First-principles data

Compound  Symmetry  Case  Functional  Remark  Result  lab value
ordered Zr0.25Ti0.75Si2  C222  neutral Ti-site vacancy (site 1 of 2), 24-atom cell  DFT-PBE  -  avg. 1NN radial relaxation around the defect (+ outward, − inward) -0.026 Å; maximum atomic displacement in the host lattice 0.144 Å  -
SnSi5  I-4m2  -  rSCAN  -  hole effective mass (harmonic mean over directions) 0.190 mₑ  -
B3NP2  Imm2  (100) surface, 6.0 Å film  DFT (r2SCAN)  -  electron affinity (EA) 4.52 eV  -
fcc iridium  -  -  r²SCAN+rVV10  -  average volume per atom 14.2 Å3/atom  volume 14.15 Å³/atom (diffraction)
palladium diphosphide(001)  C2/c  12.4 Å film  hybrid DFT (HSE06)  -  work function φ 5.23 eV  -
Al2GaAs3(100)  I-4m2  4.0 Å film  DFT-PBEsol  -  calculated minimum vertical band gap 1.795 eV  -
cubic CsO4Cl  F-43m  (001) surface, 4.0 Å film  DFT (r2SCAN)  -  surface formation energy 0.08 J/m²  -
ordered Sn0.25Si0.75(11-20)  P3m1  6.0 Å film, hydrogen-capped  DFT (r2SCAN)  -  VBM depth below vacuum 5.26 eV  -
Sr2FeH6  Fm-3m  (111) surface, 8.6 Å film  DFT-PBE  doubtful  VBM depth below vacuum 2.36 eV  -
SnTiF8  Cmmm  -  MS2  -  calculated band gap Eg 4.15 eV  -
TiGeSi2N4O2  P1  -  LAK  -  calculated band gap Eg 3.34 eV  -
TaHf3S3Se5  -  Cl on the S site (site 3 of 3) in a sheet, 11.1% Cl  DFT-PBE  doubtful: the cells may differ in a second way, such as a distortion that only some of them made, so their differences needn't come from the stated change  D(E) averaged from about 0.4 eV below to about 0.4 eV above EF 0.254 states/eV per atom  -